formula, space group, system, functional, remark, result, measured
Bi₃AlO₆, #146, -, DFT-LDA, -, conduction-band effective mass 1.33 m_0, -
PtAuCd₂Ge₂, #166, -, DFT (PBE), -, formation energy per atom -0.18 eV atom⁻¹, -
Ir₃Ge₇, #229, -0.5% uniaxial strain along [001], DFT (PBEsol), -, electronic DOS in a window of about ±0.4 eV centered on the Fermi energy 0.197 states/eV per atom; E_strain 0.349 meV per atom; uniaxial normal stress (compression negative) -1.231 GPa, -
strontium zirconium oxide (SrZrO₃), #221, at 20 GPa, DFT (PBEsol), doubtful; without LO-TO splitting, highest optical phonon frequency at Γ 716 cm^-1, -
La2YLuO6, Pm, -, DFT-LDA, -, formation energy per atom -3.90 eV atom⁻¹, -
RbKO, #129, -, DFT (PBEsol), doubtful: the cell is unstable against strain in DFT, elastic stiffness c11 33.55 GPa; elastic stiffness c12 7.67 GPa; elastic stiffness c13 16.64 GPa; elastic stiffness c33 51.53 GPa; elastic stiffness c44 -37.74 GPa, -
Ba₄V₃O₁₀, #42, -, DFT (r2SCAN), -, maximum site-projected spin moment 1.050 μB, -
MgSn2ZnO4, P4mm, -, r2SCAN+rVV10, -, theoretical electronic band gap 1.57 eV, -
CaRhO₂S, #123, -, MACE-MPA-0 (machine-learned potential), -, volume per atom 15.7 Å³ per atom, -
HfZrTi₂Si₄, #6, +1.5% uniaxial strain along [001], PET-OMAD-S (machine-learned potential), -, E_strain 1.814 meV per atom; uniaxial normal stress (compression negative) 2.347 GPa, -
La₄AgHgCu₂Sb₈, #121, -3% uniaxial strain along [001], DFT (PBE), doubtful, electronic DOS in a window of about ±0.4 eV centered on the Fermi energy 0.232 states/eV per atom; E_strain 4.679 meV per atom, -
KBaTiNbO₆, #216, -, rSCAN, doubtful: it includes the strain energy of another functional's geometry, formation energy per atom -3.07 eV atom⁻¹, -
Bi4Si3O12, I-43d, -, DFT (PBEsol), -, volume per atom 14.3 Å³ per atom, volume 14.28 Å³/atom (diffraction)
Y2Sc2AlIn3N8, P2, +1.5% uniaxial strain along [001], DFT (PBE), -, longest Sc–X distance (X = first-shell neighbor) 2.343 angstrom; mean lateral strain ε_lat -0.329 %, -
Mg₂TiSiO₆, #146, -, SevenNet-0+D3(BJ) (machine-learned potential), -, K0 176 GPa, -
SnSiC₂, #156, -1.5% biaxial strain in the (0001) plane, DFT (PBEsol), without LO-TO splitting, highest optical phonon frequency at Γ 809 cm^-1, -
tantalum(V) oxide (Ta₂O₅), #59, +2% biaxial strain in the (100) plane, CHGNet 0.3.0+D3(BJ) (machine-learned potential), -, E_strain 10.24 meV per atom; average in-plane stress (tensile positive) 5.226 GPa, -
InAl₂As₃, #156, +2.4% uniaxial strain along [0001], DFT (PBEsol), -, lattice parameter a 4.091 angstrom; lattice parameter c 10.32 angstrom; ρ 4.369 g/cm3; nearest-neighbor distance averaged over all atoms 2.505 angstrom; shortest In–neighbor distance in the first coordination shell 2.585 angstrom; longest In–X distance (X = first-shell neighbor) 2.664 angstrom, -
BaSrSnPbO6, Pmm2, -, DFT (PBE), -, electronic DOS in a window of about ±0.2 eV centered on the Fermi energy 0.051 states/eV per atom, -
Hf₃Si₃N₈, #5, -, DFT (PBE), doubtful, hole eff. mass (directional harmonic avg.) 1.405 m_0, -
rhombohedral molybdenum diboride, -, -, DFT (PBEsol), -, volume per atom 9.0 Å³ per atom, MoB2 (P6/mmm): volume 8.36 Å³/atom (diffraction)
V₃Al₂N, #213, +2% biaxial strain in the (001) plane, LAK, -, electronic DOS in a window of about ±0.4 eV centered on the Fermi energy 0.546 states/eV per atom, -
VTaO4, Cmc21, at 5 GPa, DFT (PBEsol), -, volume per atom 10.9 Å³ per atom, -
Mg₁₀TlPb, #5, -, DFT (PBE), -, electronic DOS in a window of about ±0.4 eV centered on the Fermi energy 0.422 states/eV per atom, -